DFT results

DFT (LDA) run on hcp Tm (space group P63/mmc) finished: cell length a = 3.410 Å, cell length c = 5.601 Å, ρ = 9.945 g/cm^3, average nearest-neighbor distance ⟨d_NN⟩ = 3.410 Å, minimum first-shell coordination distance d_min of Tm = 3.410 Å, maximum distance from Tm to its first-shell neighbors = 3.423 Å; vs experimental value: a = 3.53, c = 5.55 Å (293 K), density = 9.332 g/cm³ (hexagonal)
rev-vdW-DF2 run on trigonal PbTiCSn (space group P3m1, No. 156) finished: cell length a = 3.428 Å, cell length c = 25.22 Å, ρ = 7.489 g/cm^3, average nearest-neighbor distance ⟨d_NN⟩ = 2.362 Å, minimum first-shell coordination distance d_min of Pb = 2.857 Å, maximum distance from Pb to its first-shell neighbors = 3.674 Å
PBE+D3(BJ) run on trigonal ordered In0.25Ga0.75S (space group P3m1, No. 156), +1.5% [1-100] uniaxial strain finished: cell length a = 3.706 Å, cell length c = 15.54 Å, ρ = 4.102 g/cm^3, average nearest-neighbor distance ⟨d_NN⟩ = 2.404 Å, minimum first-shell coordination distance d_min of Ga = 2.373 Å, maximum distance from Ga to its first-shell neighbors = 2.618 Å
DFT-PBEsol run on GeSiO4 (space group P321) finished: cell length a = 5.114 Å, ρ = 2.711 g/cm^3
DFT-PBE run on rhombohedral YKS2 (space group R-3m, No. 166) finished: cell length a = 4.051 Å, cell length c = 22.09 Å, ρ = 3.047 g/cm^3, average nearest-neighbor distance ⟨d_NN⟩ = 2.880 Å; vs experimental value: a = 4.022, c = 21.856 Å (NaFeO2 type)
DFT (LDA) run on monoclinic Al3In2CuO8 (space group Cm, No. 8), -0.5% equibiaxial strain in (001) finished: cell length a = 16.68 Å, lattice constant b = 3.202 Å, cell length c = 5.641 Å, ρ = 5.565 g/cm^3, average nearest-neighbor distance ⟨d_NN⟩ = 1.870 Å, minimum first-shell coordination distance d_min of O = 1.766 Å
DFT-r2SCAN run on HfTa2NbC4 (space group Cm), -1.5% biaxial strain in the (001) plane finished: cell length a = 10.42 Å, lattice constant b = 3.138 Å, cell length c = 5.565 Å, ρ = 12.63 g/cm^3, average nearest-neighbor distance ⟨d_NN⟩ = 2.218 Å, minimum first-shell coordination distance d_min of C = 2.204 Å
DFT-PBEsol run on monoclinic ordered SrGa1.5Al2.5 (space group P2, No. 3), pressurized to 3 GPa finished: cell length a = 6.105 Å, lattice constant b = 6.124 Å, cell length c = 6.222 Å, ρ = 4.230 g/cm^3, average nearest-neighbor distance ⟨d_NN⟩ = 2.700 Å, minimum first-shell coordination distance d_min of Sr = 3.254 Å
DFT-PBEsol run on orthorhombic Co2FeB (space group Pnma, No. 62) finished: cell length a = 5.200 Å, lattice constant b = 6.483 Å, cell length c = 4.346 Å, ρ = 8.365 g/cm^3, average nearest-neighbor distance ⟨d_NN⟩ = 2.035 Å
DFT-PBE run on tetragonal BiCd2Ba2AsF2 (space group P4mm, No. 99) finished: cell length a = 4.576 Å, cell length c = 9.861 Å, ρ = 6.606 g/cm^3, average nearest-neighbor distance ⟨d_NN⟩ = 2.787 Å, minimum first-shell coordination distance d_min of Bi = 3.004 Å, maximum distance from Bi to its first-shell neighbors = 3.004 Å
DFT-PBE run on orthorhombic MnHfSi (space group Pnma, No. 62) finished: cell length a = 6.500 Å, lattice constant b = 3.671 Å, cell length c = 7.582 Å
DFT-PBE run on La2Mn2O3Se2 (space group I4/mmm), spins ferromagnetic finished: cell length a = 4.147 Å, cell length c = 19.11 Å, ρ = 5.999 g/cm^3, average nearest-neighbor distance ⟨d_NN⟩ = 2.379 Å; vs experimental value: La2Mn2O3Se2 (I4/mmm): a = 4.129, c = 18.781 Å (powder, 12 K, combined X-ray/neutron Rietveld refinement)
DFT-PBE run on rhombohedral ordered Mg0.5Zn0.5Ge0.5Si0.5O3 (space group R3, No. 146) finished: cell length a = 4.912 Å, cell length c = 13.90 Å, ρ = 4.914 g/cm^3, average nearest-neighbor distance ⟨d_NN⟩ = 1.865 Å
DFT-PBEsol run on tetragonal Ti2CN (space group P4/mmm, No. 123), pressurized to 8 GPa finished: cell length a = 2.976 Å, cell length c = 4.213 Å, ρ = 5.418 g/cm^3, average nearest-neighbor distance ⟨d_NN⟩ = 2.104 Å, minimum first-shell coordination distance d_min of N = 2.104 Å, maximum distance from N to its first-shell neighbors = 2.107 Å
PBE+D3(BJ) run on trigonal MoSeS (space group P-3m1, No. 164) finished: cell length a = 3.210 Å, cell length c = 24.81 Å, ρ = 6.207 g/cm^3, average nearest-neighbor distance ⟨d_NN⟩ = 2.464 Å
DFT-PBEsol run on β-MoGe2, +1% equibiaxial strain in (001) finished: cell length a = 3.332 Å, cell length c = 8.154 Å, ρ = 8.851 g/cm^3, average nearest-neighbor distance ⟨d_NN⟩ = 2.664 Å, minimum first-shell coordination distance d_min of Mo = 2.702 Å, maximum distance from Mo to its first-shell neighbors = 2.754 Å; vs experimental value: unstrained MoGe2 (β, I4/mmm): a = 3.313, c = 8.195 Å (X-ray diffraction); unstrained MoGe2 (β, MoSi2 type, I4/mmm): density = 8.91 g/cm³ (calculated from X-ray cell)
DFT-PBEsol run on orthorhombic Pt2CoNi (space group Cmmm, No. 65), -1% equibiaxial strain in (010) finished: cell length a = 5.291 Å, lattice constant b = 7.309 Å, cell length c = 2.644 Å, ρ = 16.49 g/cm^3, average nearest-neighbor distance ⟨d_NN⟩ = 2.615 Å, minimum first-shell coordination distance d_min of Ni = 2.615 Å
DFT-PBE run on orthorhombic Co5Fe3 (space group Pmm2, No. 25), +1.5% [001] uniaxial strain finished: cell length a = 2.802 Å, lattice constant b = 4.014 Å, cell length c = 8.154 Å, ρ = 8.368 g/cm^3, average nearest-neighbor distance ⟨d_NN⟩ = 2.435 Å, minimum first-shell coordination distance d_min of Fe = 2.418 Å
DFT-PBEsol run on tetragonal ordered MgGe0.5Si0.5N2 (space group I-4, No. 82), pressurized to 2.5 GPa finished: cell length a = 4.638 Å, cell length c = 8.184 Å, ρ = 3.874 g/cm^3, average nearest-neighbor distance ⟨d_NN⟩ = 1.847 Å, minimum first-shell coordination distance d_min of N = 1.752 Å, maximum distance from N to its first-shell neighbors = 2.084 Å
DFT-PBE run on rhombohedral MoSi7C8 (space group R3m, No. 160) finished: cell length a = 3.101 Å, cell length c = 62.25 Å, ρ = 3.733 g/cm^3, average nearest-neighbor distance ⟨d_NN⟩ = 1.903 Å, minimum first-shell coordination distance d_min of Si = 1.892 Å, maximum distance from Si to its first-shell neighbors = 1.917 Å
DFT-r2SCAN run on rhombohedral ordered In0.5Ga0.25Al0.25As (space group R3m, No. 160) finished: cell length a = 4.164 Å, cell length c = 40.89 Å, ρ = 5.080 g/cm^3, average nearest-neighbor distance ⟨d_NN⟩ = 2.501 Å
DFT-r2SCAN run on WMoN2 (space group Pmm2), -1.5% uniaxial strain along [100] finished: cell length a = 2.817 Å, lattice constant b = 2.885 Å, cell length c = 4.980 Å, ρ = 12.63 g/cm^3, average nearest-neighbor distance ⟨d_NN⟩ = 2.169 Å, minimum first-shell coordination distance d_min of W = 2.158 Å
DFT-r2SCAN run on orthorhombic Ti2TaHfO8 (space group Pmmm, No. 47), +0.5% equibiaxial strain in (001) finished: cell length a = 3.091 Å, lattice constant b = 6.661 Å, cell length c = 6.689 Å, ρ = 7.030 g/cm^3, average nearest-neighbor distance ⟨d_NN⟩ = 2.005 Å, minimum first-shell coordination distance d_min of Ti = 1.989 Å
DFT-PBEsol run on tetrataenite (FeNi), +2% equibiaxial strain in (110) finished: cell length a = 2.460 Å, cell length c = 3.605 Å, ρ = 8.731 g/cm^3, average nearest-neighbor distance ⟨d_NN⟩ = 2.460 Å, minimum first-shell coordination distance d_min of Ni = 2.460 Å, maximum distance from Ni to its first-shell neighbors = 2.533 Å; vs experimental value: unstrained FeNi (tetrataenite, P4/mmm): density = 8.275 g/cm³ (calculated from cell); unstrained FeNi (tetrataenite, tetraauricupride type, P4/mmm): a = 2.533, c = 3.582 Å (primitive tetragonal cell, Z=1)
DFT-PBE run on trigonal ordered Ge0.25Si0.75 (space group P-3m1, No. 164) finished: cell length a = 3.895 Å, cell length c = 12.87 Å, ρ = 3.082 g/cm^3, average nearest-neighbor distance ⟨d_NN⟩ = 2.384 Å
DFT-PBEsol run on rhombohedral ordered CdSe0.2Te0.8 (space group R3m, No. 160), -1.2% equibiaxial strain in (0001) finished: cell length a = 4.483 Å, cell length c = 56.06 Å, ρ = 5.878 g/cm^3, average nearest-neighbor distance ⟨d_NN⟩ = 2.745 Å, minimum first-shell coordination distance d_min of Cd = 2.635 Å, maximum distance from Cd to its first-shell neighbors = 2.813 Å
PBE+U run on tetragonal RuV3Ca4O12 (space group I4/mmm, No. 139) finished: cell length a = 7.734 Å, cell length c = 7.695 Å
DFT-PBEsol run on PtZrS4, 2D sheet, -1% in-plane uniaxial strain perpendicular to the shortest lattice vector finished: cell length a = 3.591 Å, lattice constant b = 5.758 Å, average nearest-neighbor distance ⟨d_NN⟩ = 2.434 Å, out-of-plane distance between the outermost atoms = 3.019 Å, minimum first-shell coordination distance d_min of Zr = 2.544 Å, maximum distance from Zr to its first-shell neighbors = 2.548 Å
DFT-PBE run on orthorhombic Mo2W (space group Fmmm, No. 69), -1% [010] uniaxial strain finished: cell length a = 3.181 Å, lattice constant b = 4.442 Å, cell length c = 13.49 Å, ρ = 13.10 g/cm^3, average nearest-neighbor distance ⟨d_NN⟩ = 2.732 Å, minimum first-shell coordination distance d_min of W = 2.732 Å
PBE+U run on monoclinic Co2Cu3Ag8O10 (space group Cm, No. 8) finished: cell length a = 7.642 Å, lattice constant b = 14.06 Å, cell length c = 6.564 Å, interaxial angle β in the conventional cell = 105.6 deg
DFT-PBEsol run on tetragonal HgPdBa2O4 (space group P4/mmm, No. 123) finished: cell length a = 3.971 Å, cell length c = 9.693 Å, ρ = 7.016 g/cm^3, average nearest-neighbor distance ⟨d_NN⟩ = 2.176 Å
DFT-PBEsol run on trigonal NbTaCN (space group P3m1, No. 156), -0.75% [0001] uniaxial strain finished: cell length a = 3.244 Å, cell length c = 5.832 Å, ρ = 9.370 g/cm^3, average nearest-neighbor distance ⟨d_NN⟩ = 2.024 Å, minimum first-shell coordination distance d_min of C = 2.020 Å, maximum distance from C to its first-shell neighbors = 2.077 Å